First-principles data

Experiment gives Si3N4 (amorphous) an electron affinity of 2.1 eV. With GGA-PBEsol, we obtain for the (0001) surface of β-Si3N4 (P63/m) (5.8 Å film) an electron affinity χ of 3.9 eV.
Calculations on hcp Y (P63/mmc, no. 194) with GGA-PBEsol yield a density of states within about 0.4 eV of the Fermi energy of 1.651 states/eV per atom.
Calculations on a neutral oxygen vacancy defect (VO) in stishovite (SiO2) (P42/mnm, no. 136) (24-atom supercell, O-rich conditions) with LDA yield a formation energy E_f of 7.1 eV.
In the lab, the (110) surface of InP (F-43m) shows an electron affinity of 4.4 eV ((110) face, derived from the photoelectric threshold). Calculations on a (110) slab of zinc-blende InP (film 8.4 angstroms in thickness) with RPBE+D3(BJ) yield an electron affinity χ of 4.0 eV.
With r²SCAN, we obtain for a (11-20) slab of α-MoB2 (P6/mmm, no. 191) (film 9.1 angstroms in thickness) an E_vac − EF of 5.3 eV.
With LDA, we obtain for a (11-20) slab of RhCu (P-6m2, no. 187) (film 8.0 angstroms in thickness) (remark: doubtful: it includes the strain energy of another functional's geometry) a specific surface energy of 2.3 J/m2.
With PBE0@PBE, we obtain for BeCdSeS (Pmm2) a calculated maximum gap around the Fermi energy of 3.207 eV and a calculated electronic gap between occupied and empty levels of 3.207 eV.
Calculations on a (100) slab of Ti2CSi (Pmn21, no. 31) (film 6.0 angstroms in thickness) with GGA-PBEsol (remark: doubtful: it includes the strain energy of another functional's geometry) yield a specific surface energy of 2.4 J/m2.
Calculations on a neutral niobium vacancy defect (VNb) (next to 6 Se) in NbSSe (P-6m2, no. 187) (24-atom supercell) with MS2 (remark: doubtful) yield a density of states within about 0.4 eV of the Fermi energy of 0.554 states/eV per atom.
With GGA-PBEsol, we obtain for a 2D slab of WHfSTe3 a density of states within about 0.4 eV of the Fermi energy of 0.523 states/eV per atom.
Calculations on a 2D slab of 1T-CrTe2 (layer number N = 1) with LDA yield a magnetic moment per atom of 0.8 μ_B/atom.
With vdW-DF-cx, we obtain for a neutral oxygen vacancy defect (VO) (next to 1 Cd, 1 Sn and 2 Zn) in CdZn3Sn2O8 (Imm2, no. 44) (28-atom supercell, referenced to the pure elements) (remark: doubtful: it includes the strain energy of another functional's geometry) a formation energy E_f of 3.2 eV.